DFT results

KBa₂O₆Br (R3̄) by GAM (remark: doubtful) => hole mass (harmonic mean over directions) 4.455 m_e
C₄H₅NO₄S (P1̄), -1% biaxial strain in the (100) plane by r2SCAN+D3(BJ) => volume 9.8 Å³/atom [experiment: unstrained C4H5NO4S (P-1): volume 10.29 Å³/atom (150 K, diffraction)]
Nb₄Mn₂Ir₄NiPtAl₄ (I4̄2m) by MACE-MPA-0 (machine-learned potential) => volume 14.7 Å³/atom
Lu₂NbVO₈ (C2), at 3 GPa by r²SCAN => onset of strong absorption (10 per μm) 3.439 eV, reflectance at 589 nm 17.47 %, refractive index at 589 nm 2.437, extinction coefficient at 589 nm 0.000, refractive index at 193 nm 2.316, extinction coefficient at 193 nm 1.075